DFT results

* TiSnAs2 in P-3m1, spin-paired calculation: r2SCAN+rVV10 atomic volume 20 Å³ per atom
* BiIn3Te6 in R-3m: r2SCAN+rVV10 atomic volume 35 Å³ per atom
* Ag4CdFe2HfO8 in C2/m: r²SCAN atomic volume 14 Å³ per atom
* La3CuO5 in P1: r²SCAN atomic volume 18 Å³ per atom
* Ta12B2N5 in Cm: r²SCAN atomic volume 13 Å³ per atom
* AcVO3 in Imma: r2SCAN+U atomic volume 13 Å³ per atom
* MgAl4Sb5 in I-4: r²SCAN atomic volume 30 Å³ per atom
* Ge3Se4 in P212121: r2SCAN+rVV10 atomic volume 26 Å³ per atom
* K2V2S5 in C2/c: r2SCAN+rVV10 atomic volume 23 Å³ per atom
* quartz (silicon dioxide) in P3221: r²SCAN atomic volume 13 Å³ per atom [lab value: volume = 12.55 Å³/atom (diffraction)]
* caesium perchlorate (CsClO4) in P4/n: r²SCAN atomic volume 18 Å³ per atom [lab value: CsClO4 (F-43m): volume = 21.01 Å³/atom (diffraction)]
* MnAuSi2 in Pmma: r²SCAN atomic volume 18 Å³ per atom
* Li2TaO3 in Pmc21: r²SCAN atomic volume 9 Å³ per atom
* Ti4Mo2Mn7 in R-3m: GGA-PBEsol atomic volume 13 Å³ per atom
* SrNiAg in P21/m: r²SCAN atomic volume 24 Å³ per atom
* ZnIn2P2Te in P-3m1: r2SCAN+rVV10 atomic volume 26 Å³ per atom